Compound; Symmetry; Theory; Result; experimental value
HfZr2Ni4Bi2Sb2; I-42m; r2SCAN; "Zr quadrupolar coupling magnitude 2.92 MHz; highest ν_NQR(Zr) 0.877 MHz; EFG Vzz (Ni) -3.06 ×10²¹ V/m²; quadrupole asymmetry parameter for nickel 0.31; Ni quadrupolar coupling magnitude 12.0 MHz; highest ν_NQR(Ni) 6.09 MHz"; -
NbPt2Cu; I4/mmm; r2SCAN; "Cu quadrupolar coupling magnitude 2.43 MHz; highest ν_NQR(Cu) 1.21 MHz"; -
rhombohedral BrFGdH; R-3m; r2SCAN+rVV10; "H quadrupolar coupling magnitude 0.035 MHz; highest ν_NQR(H) 0.026 MHz; EFG Vzz (Br) 0.91 ×10²¹ V/m²; quadrupole asymmetry parameter for bromine 0.01; Br quadrupolar coupling magnitude 6.78 MHz; highest ν_NQR(Br) 3.39 MHz"; -
tetragonal RuTiZr; P4/nmm; r2SCAN; "Ti quadrupolar coupling magnitude 3.87 MHz; highest ν_NQR(Ti) 0.830 MHz; EFG Vzz (Ru) 0.23 ×10²¹ V/m²; quadrupole asymmetry parameter for ruthenium 0.00; Ru quadrupolar coupling magnitude 2.61 MHz; highest ν_NQR(Ru) 0.782 MHz"; -
monoclinic O6PuSr2V; P21/c; r2SCAN+U; "V quadrupolar coupling magnitude 6.27 MHz; highest ν_NQR(V) 1.34 MHz"; -
CsNaThF6; P-3; r2SCAN; "Na quadrupolar coupling magnitude 3.99 MHz; highest ν_NQR(Na) 1.99 MHz; EFG Vzz (Th) -17.8 ×10²¹ V/m²; quadrupole asymmetry parameter for thorium 0.00; Th quadrupolar coupling magnitude 1338 MHz; highest ν_NQR(Th) 402 MHz"; -
triclinic CuC4N10H10Cl2; P-1; r2SCAN+rVV10; "Cl quadrupolar coupling magnitude 23.5 MHz; highest ν_NQR(Cl) 11.9 MHz"; -
monoclinic Cu2InPd8; C2/m; r2SCAN; "In quadrupolar coupling magnitude 38.9 MHz; highest ν_NQR(In) 6.38 MHz"; -
orthorhombic BaNiO5Tm2; Pnma; r2SCAN+U; "Ni quadrupolar coupling magnitude 28.1 MHz; highest ν_NQR(Ni) 14.1 MHz"; -
monoclinic NiS3SnTi; P21/m; r2SCAN; "Ti quadrupolar coupling magnitude 11.3 MHz; highest ν_NQR(Ti) 2.40 MHz; EFG Vzz (Sn) -13.1 ×10²¹ V/m²; quadrupole asymmetry parameter for tin 0.54"; -
monoclinic Ag2Rb2S2Se2Zr; C2; r2SCAN+rVV10; "S quadrupolar coupling magnitude 9.95 MHz; highest ν_NQR(S) 5.18 MHz"; -
orthorhombic barium sulphate; Pnma; r2SCAN; "S quadrupolar coupling magnitude 1.39 MHz; highest ν_NQR(S) 0.765 MHz"; quadrupole coupling = 1.76 MHz (for S, for ³³S, by solid-state NMR)
Bi2MoO6; I-42m; r2SCAN; "Mo quadrupolar coupling magnitude 3.24 MHz; highest ν_NQR(Mo) 0.973 MHz"; -
orthorhombic InLa2Sb; Cmcm; r2SCAN+rVV10; "Sb quadrupolar coupling magnitude 50.4 MHz; highest ν_NQR(Sb) 15.1 MHz"; -
CaMg2Sn3; Cmmm; r2SCAN; "Mg quadrupolar coupling magnitude 0.794 MHz; highest ν_NQR(Mg) 0.223 MHz"; -
monoclinic Co3Ge2In2; C2/m; r2SCAN; "Ge quadrupolar coupling magnitude 85.4 MHz; highest ν_NQR(Ge) 14.0 MHz"; -